STe2Zn3 [Imm2]; r2SCAN+rVV10; average volume per atom: 24.9 Å^3/atom
Ag2SnSe2Te [Cmc21]; SOGGA; average volume per atom: 28.3 Å^3/atom
CdZn3Se3Te [P3m1]; GGA-PBEsol; average volume per atom: 25.1 Å^3/atom
2H-TaS2 [P63/mmc]; r2SCAN+D3(BJ)-ATM; average volume per atom: 19.5 Å^3/atom; vs expt.: volume 19.18 Å³/atom (diffraction)
Rb2ZnCl2Br2 [I4/mmm]; HISS; average volume per atom: 30.4 Å^3/atom
Ag3CuSe6Si2 [P1], at 1.5 GPa; PET-MAD-S 1.6 (machine-learned potential); average volume per atom: 22.8 Å^3/atom
CSi7 [Pmm2]; r²SCAN; average volume per atom: 17.3 Å^3/atom
AgSeTeY [R-3m]; PBE0+SOC; average volume per atom: 27.3 Å^3/atom